ScIn3O6 [R3] / PBE / lattice constant a: 5.523 angstrom / c: 14.71 angstrom / theoretical density: 6.222 g/cm³ / average nearest-neighbor distance: 2.127 angstrom
α-platinum dioxide [P63mc] / PBE+D3(BJ) / lattice constant a: 3.145 angstrom / c: 8.442 angstrom / theoretical density: 10.43 g/cm³ / average nearest-neighbor distance: 2.045 angstrom / shortest center-to-vertex distance in the Pt coordination polyhedron: 2.045 angstrom / first-shell Pt bond distance (max.): 2.045 angstrom; vs experimental value: a = 3.1, c = 8.32 Å (CdI2-type II, doubled c, X-ray powder diffraction); PtO2 (P-3m1): density = 10.2 g/cm³
HfTaN2 [P-6m2] / PBEsol / lattice constant a: 3.015 angstrom / c: 5.511 angstrom / theoretical density: 14.82 g/cm³ / average nearest-neighbor distance: 2.207 angstrom / shortest center-to-vertex distance in the Hf coordination polyhedron: 2.248 angstrom / first-shell Hf bond distance (max.): 2.248 angstrom
ordered CdS0.5Se0.5 [P3m1], under biaxial strain of +0.5% in the (0001) plane / PBEsol / lattice constant a: 4.236 angstrom / c: 20.57 angstrom / theoretical density: 5.235 g/cm³ / average nearest-neighbor distance: 2.570 angstrom / shortest center-to-vertex distance in the Cd coordination polyhedron: 2.528 angstrom / first-shell Cd bond distance (max.): 2.642 angstrom
PbZnSSe [P3m1] / PBE+D3(BJ) / lattice constant a: 3.918 angstrom / c: 15.19 angstrom / theoretical density: 6.311 g/cm³ / average nearest-neighbor distance: 2.553 angstrom / shortest center-to-vertex distance in the Se coordination polyhedron: 2.762 angstrom / first-shell Se bond distance (max.): 2.806 angstrom
TiSiO4 (titanium orthosilicate) [P2] / PBE / lattice constant a: 5.923 angstrom / unit cell dimension b: 5.411 angstrom / c: 9.380 angstrom / theoretical density: 2.319 g/cm³ / average nearest-neighbor distance: 1.683 angstrom / conventional unit-cell parameter β: 90.10 °
ZrNiSi2 [Pmn21], -0.5% biaxial strain in the (001) plane / PBEsol / lattice constant a: 3.829 angstrom / unit cell dimension b: 5.616 angstrom / c: 5.200 angstrom / theoretical density: 6.121 g/cm³ / average nearest-neighbor distance: 2.437 angstrom / shortest center-to-vertex distance in the Zr coordination polyhedron: 2.697 angstrom
permingeatite (Cu3SbSe4), under biaxial strain of +2% in the (001) plane / PBEsol / lattice constant a: 5.745 angstrom / c: 10.89 angstrom / theoretical density: 5.808 g/cm³ / average nearest-neighbor distance: 2.418 angstrom / shortest center-to-vertex distance in the Se coordination polyhedron: 2.387 angstrom / first-shell Se bond distance (max.): 2.637 angstrom; vs experimental value: unstrained Cu3SbSe4 (I-42m): a = 5.654, c = 11.256 Å (298 K), density = 6 g/cm³ (298 K, pycnometric)
TiTa5Ir6 [P2/m], at 12 GPa / r2SCAN / lattice constant a: 5.492 angstrom / unit cell dimension b: 4.066 angstrom / c: 8.425 angstrom / theoretical density: 19.18 g/cm³ / average nearest-neighbor distance: 2.656 angstrom / avg. 1NN shell distance (Ir site): 2.841 angstrom
AgCuSnSe3 [Cm], uniaxially strained by -0.75% along [100] / PBEsol / lattice constant a: 13.50 angstrom / unit cell dimension b: 4.152 angstrom / c: 5.835 angstrom / theoretical density: 5.900 g/cm³ / average nearest-neighbor distance: 2.446 angstrom / shortest center-to-vertex distance in the Cu coordination polyhedron: 2.372 angstrom
Sr2RuNbO6 [I4/m] / PBEsol / lattice constant a: 5.577 angstrom / c: 7.948 angstrom / theoretical density: 6.250 g/cm³ / average nearest-neighbor distance: 2.110 angstrom / shortest center-to-vertex distance in the Sr coordination polyhedron: 2.642 angstrom / first-shell Sr bond distance (max.): 2.966 angstrom
YIn2Ga9N12 [P1] / PBE / lattice constant a: 6.323 angstrom / unit cell dimension b: 6.677 angstrom / c: 8.539 angstrom / theoretical density: 5.957 g/cm³ / average nearest-neighbor distance: 1.986 angstrom / shortest center-to-vertex distance in the In coordination polyhedron: 2.106 angstrom
Pt3Se4S2 [R3], +2% biaxial strain in the (0001) plane / PBE+D3(BJ) / lattice constant a: 6.549 angstrom / c: 13.95 angstrom / theoretical density: 9.283 g/cm³ / average nearest-neighbor distance: 2.482 angstrom / shortest center-to-vertex distance in the Pt coordination polyhedron: 2.448 angstrom / first-shell Pt bond distance (max.): 2.542 angstrom
NaFeO2 (sodium ferrite) [C2/m], under biaxial strain of -1% in the (100) plane / PBE / lattice constant a: 5.401 angstrom / unit cell dimension b: 2.983 angstrom / c: 5.607 angstrom / theoretical density: 4.294 g/cm³ / average nearest-neighbor distance: 2.118 angstrom / shortest center-to-vertex distance in the Na coordination polyhedron: 2.375 angstrom; vs experimental value: unstrained NaFeO2 (phase not stated): density = 4.05 g/cm³
GdInN2 [R-3m], under biaxial strain of +1% in the (0001) plane / PBE / lattice constant a: 3.518 angstrom / c: 16.16 angstrom / theoretical density: 8.632 g/cm³ / average nearest-neighbor distance: 2.433 angstrom / shortest center-to-vertex distance in the N coordination polyhedron: 2.429 angstrom / first-shell N bond distance (max.): 2.445 angstrom
cotunnite-type stannous chloride [Pnma] / rev-vdW-DF2 / lattice constant a: 7.707 angstrom / unit cell dimension b: 4.385 angstrom / c: 9.191 angstrom / theoretical density: 4.055 g/cm³ / average nearest-neighbor distance: 2.738 angstrom / shortest center-to-vertex distance in the Sn coordination polyhedron: 2.708 angstrom; vs experimental value: a = 7.793, b = 4.43, c = 9.207 Å (diffraction, on the paper's own axes), density = 3.9 g/cm³ (orthorhombic)
Hg2Cd2S3Se [P3m1], -0.5% biaxial strain in the (11-20) plane / r2SCAN / lattice constant a: 4.216 angstrom / c: 13.72 angstrom / theoretical density: 6.264 g/cm³ / average nearest-neighbor distance: 2.570 angstrom / shortest center-to-vertex distance in the S coordination polyhedron: 2.554 angstrom / first-shell S bond distance (max.): 2.579 angstrom
orthorhombic magnesium silicon nitride [Pna21], under biaxial strain of +2% in the (010) plane / PBEsol / lattice constant a: 5.382 angstrom / unit cell dimension b: 6.367 angstrom / c: 5.094 angstrom / theoretical density: 3.060 g/cm³ / average nearest-neighbor distance: 1.836 angstrom / shortest center-to-vertex distance in the Mg coordination polyhedron: 2.082 angstrom; vs experimental value: MgSiN2 (Pna21): a = 5.272, b = 6.473, c = 4.986 Å (300 K, time-of-flight neutron powder diffraction, on the paper's own axes); unstrained MgSiN2 (Pna21): density = 3.12 g/cm³ (X-ray density, X-ray powder diffraction)
NbFeC [Pmma] / PBE / lattice constant a: 10.71 angstrom / unit cell dimension b: 3.025 angstrom / c: 6.018 angstrom
Hf2S3O [P21], under biaxial strain of -0.8% in the (100) plane / PBE / lattice constant a: 5.896 angstrom / unit cell dimension b: 5.935 angstrom / c: 6.548 angstrom / theoretical density: 6.832 g/cm³ / average nearest-neighbor distance: 2.296 angstrom / shortest center-to-vertex distance in the O coordination polyhedron: 2.102 angstrom
PtNi4Al5 [P4/mmm] / PBEsol / lattice constant a: 2.891 angstrom / c: 14.71 angstrom / theoretical density: 7.628 g/cm³ / average nearest-neighbor distance: 2.502 angstrom
Ta2Mo2Co11Ni [Amm2], -0.75% biaxial strain in the (001) plane / PBEsol / lattice constant a: 8.077 angstrom / unit cell dimension b: 5.041 angstrom / c: 8.812 angstrom / theoretical density: 11.67 g/cm³ / average nearest-neighbor distance: 2.445 angstrom / shortest center-to-vertex distance in the Ta coordination polyhedron: 2.521 angstrom
TaRuS4 [P21/c], at 10 GPa / r2SCAN / lattice constant a: 5.839 angstrom / unit cell dimension b: 5.681 angstrom / c: 5.736 angstrom / theoretical density: 7.161 g/cm³ / average nearest-neighbor distance: 2.337 angstrom / shortest center-to-vertex distance in the Ta coordination polyhedron: 2.393 angstrom
W4S3Se5 [Cm] / PBE+D3(BJ) / lattice constant a: 25.74 angstrom / unit cell dimension b: 3.233 angstrom / c: 5.592 angstrom / theoretical density: 8.951 g/cm³ / average nearest-neighbor distance: 2.459 angstrom / conventional unit-cell parameter β: 102.2 °